InCu2Sc2 [#127]; r2SCAN, from the Fermi surface; mean plasma frequency: 3.99 eV
CsKCl2F4 [R-3m]; HSE06 hybrid DFT; computed least direct gap: 5.43 eV; density: 2.42 g/cm³
Hg2YSr [#225]; DFT (PBE); formation energy: -0.48 eV per atom
Sr4Pt4GeP3 [R3]; r2SCAN meta-GGA; net magnetic moment: 0.00 μB per atom
Nb2SrBaO7 [#36]; r2SCAN meta-GGA; volume: 14.5 Å³ per atom
NaRhO2 [R-3m], temperature: 300; Boltzmann equation in PET-MAD, on a structure that the potential relaxed and DFT didn't; mean lattice thermal conductivity at 300 K by the Boltzmann equation in a learned potential: 37.53 W/(m K); lattice thermal conductivity in its best direction at 300 K by the Boltzmann equation in a learned potential: 51.12 W/(m K); lattice thermal conductivity in its worst direction at 300 K by the Boltzmann equation in a learned potential: 10.34 W/(m K); ratio of the best direction's lattice thermal conductivity to the worst's at 300 K by the Boltzmann equation in a learned potential: 4.94; mean lattice thermal conductivity with one isotope of each element at 300 K by the Boltzmann equation in a learned potential: 37.55 W/(m K); mean width of the phonons, as a share of their frequency, at 300 K by the Boltzmann equation in a learned potential: 1.2 %
Cs2GeBrCl3 [#39]; r2SCAN+rVV10; volume: 35.0 Å³ per atom
Nb4TaTe4 [#87]; r2SCAN meta-GGA; volume: 23.8 Å³ per atom
ZnSb2O3Cl2 [R32]; r2SCAN+D4; lowest optical vibration at Γ: 74 cm⁻¹; highest vibration at Γ, with the longitudinal shift: 754 cm⁻¹; least principal static permittivity: 5.76
Ba2NCl [#166]; r2SCAN+rVV10; static dielectric constant: 34.9
SnP2S6 [#43]; r2SCAN meta-GGA; electronic permittivity: 4.88 [measured: SnP2S6 (R3): electronic permittivity 4.551 (single crystal, along c, constant term A)]
Li2Ge4O9 [#29]; r2SCAN meta-GGA; formation energy: -1.93 eV per atom